Simulation summary

r²SCAN predicts that monoclinic germanium monophosphide (space group C2/m) has an average volume per atom of 22.8 Å³ per atom. As measured, it has a volume of 20.75 Å³/atom (90 K, diffraction). G0W0@r2SCAN, plus r2SCAN's shift by spin-orbit coupling predicts that GeNa₂S₄Sr (space group R3c) (based on the r2SCAN crystal structure) has a computed Eg (direct) of 4.68 eV. When it is measured, the band gap is 3.8 eV (powder, optical absorption edge). revPBE predicts that hcp zirconium has a compression modulus of 90 GPa. In the lab, Zr (P63/mmc) shows a bulk modulus of 94.7 GPa (300 K, isothermal). r2SCAN+rVV10, corrected for spin-orbit coupling gives dithallium tritelluride (space group Cc) a formation enthalpy of -0.13 eV/atom. In experiments on Tl2Te3 (C2/c), the formation enthalpy is -90.2 kJ/mol (at 298 K, by electromotive force measurements). RPBE predicts that m-gallium monotelluride (remark: it relaxed far from the starting structure; the highest of several in any direction) has a LO(Γ) frequency of 255 cm-1. r2SCANh predicts that L12 FePt₃ (space group Pm3̄m) has a Fe spin moment of 3.76 μ_B and a Pt spin moment of 0.56 μ_B. In experiments on it, the ordered moment is 3.3 μB (Cu3Au type, for Fe, atomically ordered, neutron diffraction). LDA gives disodium trititanate (space group P2₁/m) a lattice parameter a of 8.403 Å, a cell parameter along the b axis of 3.746 Å, a lattice parameter c of 9.004 Å and a β angle of 101.79 degrees. rVV10 gives A15 Nb3Sn (space group Pm-3n) a total magnetic moment per atom of 0.00 μB/atom. PBEsol gives inverse spinel magnesium ferrite (space group Imma) a formation enthalpy of -1.73 eV/atom. As measured, MgFe2O4 (α, cubic, Fd-3m) has a formation enthalpy of -2.114 eV/atom. PBE0 gives Ba₄O₁₀Ru₃ (space group Cmce) an average volume per atom of 14.7 Å³ per atom. LAK gives parascandolaite (potassium trifluoromagnesate) a compression modulus of 86 GPa. As measured, KMgF3 (Pm-3m) has a bulk modulus of 75.6 GPa (cubic perovskite, 298 K, adiabatic, from single-crystal elastic constants, ultrasonic pulse). B3LYP gives orthorhombic BaBr2 (space group Pnma) an average volume per atom of 37.2 Å³ per atom. In experiments on it, the volume is 33.90 Å³/atom (diffraction). PBEsol gives CrB-type NiZr a longitudinal sound speed of 5.13 km s⁻¹, a transverse sound speed cT of 2.23 km s⁻¹ and a θ_Debye of 290 K. In experiments on it, the Debye temperature is 270 K (CrB type). BLYP gives fcc nickel a lattice parameter a of 3.577 Å. When it is measured, a = 3.52 Å. HSE06 predicts that SrBi2O6 (space group P-31m) has a computed Eg (direct) of 3.05 eV. PBE0 predicts that langasite-type strontium tantalum gallium silicate has an average volume per atom of 13.2 Å³ per atom. As measured, it has a volume of 13.15 Å³/atom (diffraction).